Simulation summary

r²SCAN+rVV10 gives Li₂H₄TeO₆ [No. 15] an atomic volume of 8.2 Å^3/atom. r²SCAN+U gives TiSnO3 [P42/n] a volumetric mass density of 4.85 g/cm³ and an energy above the lowest-energy combination of other phases of 50 meV atom⁻¹. r²SCAN+U predicts that Mo₂AgO₇ [No. 4] has an energy above the lowest-energy combination of other phases of 54 meV atom⁻¹. r2SCAN gives Ga₃Li₃N₄ [No. 160] a volumetric mass density of 4.76 g/cm³, an energy above the lowest-energy combination of other phases of 62 meV atom⁻¹ and a cohesive energy of 3.84 eV per atom. r2SCAN predicts that the IrSc₅Bi₆Te₆O₃₆ (10-11) surface [No. 150] (remark: may be polar) has a surface energy per unit area of 1.03 J/m^2. a fit to the RPA's screening (on r²SCAN's bands) gives Si₂BP [No. 122] a range-separation parameter of 1.32 Å⁻¹. HSE06 predicts that CuGaSiTe4 [I-4] has a computed bandgap of 1.56 eV. HSE06 predicts that BeMgLaPN₄ [No. 1] has an atomic volume of 11.4 Å^3/atom. r²SCAN+rVV10 predicts that BeTe [Pnnm] has a volumetric mass density of 4.84 g/cm³ and a cohesive energy of 3.58 eV per atom. Experiment gives BeTe (F-43m) a cohesive energy of 661 kJ/mol, or 3.43 eV per atom (heats of formation). Experiment gives BeTe (zincblende, F-43m) a density of 5.09 g/cm³ (calculated (X-ray) density). r2SCAN gives Hf₉Si₈N₁₆ [No. 12] a rigidity modulus of 89 GPa and an elastic modulus of 228 GPa. r2SCAN gives CuZrSi₂ [No. 129] a rigidity modulus of 93 GPa and an elastic modulus of 227 GPa. r2SCAN gives the silver metaborate (110) surface [No. 9] (remark: may be polar) a surface energy per unit area of 0.45 J/m^2. r2SCAN gives the (100) surface of La4Be2Al2O11 [C2] a surface energy per unit area of 1.21 J/m^2. r2SCAN predicts that Sr₃NaSbO₆ [No. 167] has an atomic volume of 14.5 Å^3/atom. r²SCAN+rVV10 gives AlZn₂Cd₂LiS₆ [No. 1] a formation energy of -1.06 eV per atom. HSE06, as a correction to r²SCAN+rVV10 gives the MgKAs (001) surface [No. 129] a HSE06 ionisation potential (IP) of 2.29 eV and an EA (HSE06, most stable surface) of 0.27 eV. r2SCAN predicts that Al₅Ba₃KSiO₁₂Te [No. 3] has a magnetization M of 0.00 μB per atom. r2SCAN predicts that GaSnI4 [C2/m] has a volumetric mass density of 4.43 g/cm³, an energy above the lowest-energy combination of other phases of 0 meV atom⁻¹ and a cohesive energy of 2.41 eV per atom. r2SCAN gives silicon diselenide [No. 142] a computed bandgap of 2.43 eV. Experimentally, SiSe2 (phase not stated) has a band gap of 2.4 eV. r2SCAN predicts that AlFe₅Zr₃ [No. 193] has a mean E_vac for a set of vacancies of 2.85 eV. r2SCAN gives bismuth orthoborate [No. 173] an atomic volume of 13.2 Å^3/atom. Experimentally, BiBO3 (P21/c) has a volume of 13.07 Å³/atom (diffraction). r2SCAN predicts that Al₃WSc₂ [No. 123] has a mean E_vac for a set of vacancies of 0.87 eV. r²SCAN+rVV10 predicts that Ca4SnAs4 [P21] has an atomic volume of 26.2 Å^3/atom. r2SCAN gives LiAuO2 [C2/m] a magnetization M of 0.00 μB per atom. r2SCAN gives PtIrCo₂ [No. 51] a volumetric mass density of 16.10 g/cm³, an energy above the lowest-energy combination of other phases of 48 meV atom⁻¹, a cohesive energy of 5.58 eV per atom and an electronic density of states at the Fermi level N(E_F) of 0.76 per eV per atom. r2SCAN gives columbite-type Ti₂ZrO₆ a volumetric mass density of 4.95 g/cm³ and a cohesive energy of 7.03 eV per atom. Experiment gives it a density of 4.77 g/cm³ (srilankite). r²SCAN+rVV10 predicts that rosiaite-type strontium metaantimonate has a computed bandgap of 3.73 eV. Experimentally, it has a band gap of 5.0 eV (powder, optical). PBEsol gives Al₁₀Ni₁₆CsTe₂ [No. 123] an atomic volume of 13.8 Å^3/atom. r²SCAN+rVV10 predicts that the Bi₂Cs₄O₅ (11-1) surface [No. 12] has a surface energy per unit area of 0.28 J/m^2. r²SCAN+rVV10 gives the VTaO₄ (011) surface [No. 18] a valence band maximum below the vacuum level of 5.14 eV. PBEsol predicts that alpha-alumina [No. 167] has a computed min. direct gap of 6.03 eV. Experiment gives Al2O3 (R-3c) a band gap of 8.7 eV (hR10, ceramic, >99% purity). r2SCAN predicts that Mg2TaN3 [C2/c] has a rigidity modulus of 79 GPa and an elastic modulus of 204 GPa.